* Ba₃HfSn₂O₉ in P4/mmm, tetragonal, biaxially strained by -3% in the (001) plane: r2SCAN meta-GGA strain energy per atom 31.57 meV atom⁻¹, average in-plane stress (tensile positive) -12.26 GPa
* WC-type NbN in P-6m2: PET-OMAD-S (machine-learned potential) bulk modulus B_0 296 GPa [lab value: NbN (hexagonal epsilon-NbN, P63/mmc): bulk modulus = 373.3 GPa (ceramic, 300 K, ultrasonic interferometry)]
* Mg4TiSnO8 in P2/m: r2SCAN meta-GGA (remark: doubtful) directionally averaged hole effective mass (harmonic mean) 1.261 mₑ
* AuInH4 in Cmmm: SevenNet-0 (machine-learned potential) (remark: doubtful: it includes the strain energy of another functional's geometry) formation enthalpy 0.33 eV atom⁻¹
* zinc pyroarsenate (Zn₂As₂O₇) in C2/m, monoclinic, biaxially strained by +1.2% in the (010) plane: PBE+D3(BJ) calculated smallest valence-to-conduction band gap at the same k-point 2.076 eV
* Ti2CSn MAX phase in P63/mmc, +6.75% shear strain between [0001] and [1-100]: PW91 calculated energy band gap 0.00 eV
* SrPbZr₂O₆ in Pmm2, orthorhombic, biaxially strained by -1.6% in the (010) plane: DFT (PBE) volume 14.4 Å³/atom
* K₂Ni₃ZrF₁₂ in R3̄m, rhombohedral: PBE+U magnetization M 0.11 Bohr magnetons per atom